Nb4Al3 (P6/mmm) | DFT-PBEsol | average DOS within approximately ±0.2 eV of the Fermi level 0.948 states/eV per atom
ZrV2WN2 (I-4m2) | DFT-r2SCAN | average DOS within approximately ±0.4 eV of the Fermi level 0.474 states/eV per atom | energy relative to the ordered P4mm structure -91.63 meV atom⁻¹
triclinic C<sub>20</sub>H<sub>14</sub>N<sub>2</sub> (P-1, No. 2), at 1 GPa | r2SCAN+D3(BJ)-ATM | orientationally averaged effective hole mass (harmonic average) 2.761 m0
triclinic AgCdCuGeSe<sub>2</sub>Te<sub>2</sub> (P1, No. 1), +2% uniaxial strain along [010] | DFT-PBEsol | volume per atom 26.8 Å³ per atom
trigonal Co<sub>3</sub>Ni<sub>5</sub>Si<sub>4</sub> (P3m1, No. 156), on the lattice of Co3Ni5Ge4 | DFT-PBEsol | average DOS within approximately ±0.4 eV of the Fermi level 0.746 states/eV per atom | spin polarization near the Fermi level -4.91 % | maximum site-projected spin moment 0.266 μ_B
C6FCl2N3O6 (C2), at 1.5 GPa | LMBJ | m<sub>e</sub>* 2.76 m0
LaTaO4 (Pbca), -1.2% biaxial strain in the (001) plane | DFT-r2SCAN | orientationally averaged effective hole mass (harmonic average) 0.933 m0 | strain energy 4.228 meV atom⁻¹ | direction-averaged in-plane stress σ<sub>ip</sub> (positive for tension) -4.157 GPa
trigonal MgSe<sub>3</sub>Sr<sub>2</sub> (P-3m1, No. 164) | DFT-PBEsol (remark: without LO-TO splitting) | highest optical phonon frequency at Γ 257 1/cm
Ni4In5 (I4/mmm) | DFT-PBEsol | formation energy 0.20 eV per atom
tetragonal CoGeLa (I4<sub>1</sub>md, No. 109) | DFT-PBEsol (remark: without LO-TO splitting) | highest optical phonon frequency at Γ 264 1/cm
Cd3Zn2STe4 (Cm), at 1 GPa | Stillinger-Weber (force field) | volume per atom 29.1 Å³ per atom
GaAl3P4 (P-43m) | HSE06@PBE | computed direct band gap 2.314 eV
trigonal GaO<sub>3</sub>Sn (P-31m, No. 162) | DFT-PBEsol | elastic stiffness constant C<sub>13</sub> 55.81 GPa | elastic stiffness constant C<sub>33</sub> 141.1 GPa | elastic stiffness constant C<sub>44</sub> 20.40 GPa | Poisson's ratio (Hill) 0.335 | speed of sound (longitudinal, polycrystalline) 5.318 km s⁻¹ | polycrystalline shear wave velocity 2.649 km s⁻¹
TaRu2 (P6422), at 2 GPa | DFT-PBEsol | average DOS within approximately ±0.2 eV of the Fermi level 1.167 states/eV per atom
Sr2HgAsSb (Cmc21), +0.5% biaxial strain in the (001) plane | PET-OMAD-S (machine-learned potential) | strain energy 0.402 meV atom⁻¹ | direction-averaged in-plane stress σ<sub>ip</sub> (positive for tension) 0.431 GPa
MnFe4Pt3 (Pm) | rMS-RPBEl | average DOS within approximately ±0.4 eV of the Fermi level 0.719 states/eV per atom | maximum site-projected spin moment 3.250 μ_B
trigonal silicon carbide (P3m1, No. 156) | DFT-PBEsol | volume per atom 10.7 Å³ per atom; vs experiment: SiC (R3m): volume 10.35 Å³/atom (diffraction)
orthorhombic AlCoPtRh (Pmmm, No. 47), spins up-up-down | DFT-PBEsol | total magnetic moment per atom 0.16 Bohr magnetons per atom
monoclinic AsNb<sub>3</sub>S<sub>6</sub> (P2<sub>1</sub>/m, No. 11) | HSE06+D3(BJ) | computed band-gap energy 0.00 eV
monoclinic Bi<sub>4</sub>Sb<sub>2</sub>Te<sub>9</sub> (Cm, No. 8) | PET-OMat-S+D3(BJ) (machine-learned potential) | Hill-averaged shear modulus G<sub>H</sub> 17.12 GPa | Young's modulus (Voigt–Reuss–Hill average) 44.41 GPa | Poisson's ratio (Hill) 0.297
cubic FeInNbRu (F-43m, No. 216), +3% biaxial strain in the (001) plane, other dimensions held | DFT-HSE06 | computed band-gap energy 0.89 eV
corundum-type Mg<sub>4</sub>O<sub>9</sub>Ta<sub>2</sub> (P-3c1, No. 165), +1.5% biaxial strain in the (0001) plane, other dimensions held | DFT-PBEsol | strain energy 5.436 meV atom⁻¹ | direction-averaged in-plane stress σ<sub>ip</sub> (positive for tension) 5.651 GPa
Fe3RhSi4 (R3) | DFT-r2SCAN | average DOS within approximately ±0.2 eV of the Fermi level 0.453 states/eV per atom | spin polarization near the Fermi level -70.47 % | maximum site-projected spin moment 1.288 μ_B
cubic cesium nickel fluoride (Pm-3m, No. 221) | DFT (LDA) (remark: not the ground state; doubtful: it includes the strain energy of another functional's geometry) | formation energy -2.34 eV per atom